First-principles data

Compound  Symmetry  System  Method  V/N [Å3/atom]  measured
rock salt YSe  -  -  r²SCAN  23.9  volume 23.19 Å³/atom (diffraction)
CdSn$_3$O$_4$  P4mm  -  rev-vdW-DF2  18.0  -
NaLiNb$_2$Se$_6$  R32  -  GGA-PBE  23.7  -
InGaBi$_2$  R3m  biaxially strained by +0.8% in the (0001) plane  LDA  34.1  -
BaCu$_2$PAs  I4mm  -  GGA-PBEsol  19.3  -
β-Si3N4  P63/m  at 3 GPa  GGA-PBEsol  10.4  Si3N4 (P63/m) at ambient pressure: volume 10.39 Å³/atom (150 K, diffraction)
MgGeTi2O6  R3, no. 146  (11-20) plane strained biaxially by -3%  GGA-PBEsol  10.5  -
Cu$_2$NI  C2  -  GGA-PBEsol  19.3  -
AuAg$_2$Bi$_2$  Cmce  biaxially strained by -1.2% in the (100) plane  GGA-PBEsol  22.3  -
Ce$_2$SnPbO$_6$  R3  -  GGA-PBEsol  16.2  -
Fe$_5$Ni$_2$  C2/m  biaxially strained by +1.2% in the (001) plane  GGA-PBE  11.7  -
CuZn$_3$Sn$_2$  Pmm2  biaxially strained by +1.5% in the (100) plane  GGA-PBEsol  19.0  -
MgZnSe$_2$  Fd$\bar{3}$m  -  PET-OMat-S (machine-learned potential)  20.2  -
Au$_2$AlSn  P$\bar{6}$m2  uniaxial strain ε = -2.25% along [0001]  SCAN  19.9  -
Ni$_3$Cu$_3$Sn$_2$  R$\bar{3}$m  -  GGA-PBE  13.8  -
CdHgS$_2$  P3m1  -  GGA-PBEsol  25.2  -
WO$_3$  Pm$\bar{3}$m  -  r²SCAN  13.7  WO3 (P21/c): volume 13.24 Å³/atom (diffraction)
WNbC  P3m1  -  GGA-PBEsol  13.0  -
η2-AlCu  -  -  LDA  13.3  volume 14.03 Å³/atom (diffraction)
Hf$_3$TiS$_8$  P$\bar{4}$m2  -  GGA-PBE  19.9  -
NbMo$_3$Se$_8$  Pmm2  uniaxial strain ε = +3% along [001]  PBE+D3(BJ)  20.3  -
Sr$_3$HfZrO$_7$  I4mm  -  GGA-PBE  15.2  -
SnC  P6$_3$mc  -  GGA-PBE  16.3  -
Sc$_2$O$_3$  R$\bar{3}$c  -  SevenNet-l3i5 (machine-learned potential)  12.0  Sc2O3 (Ia-3): volume 11.92 Å³/atom (diffraction)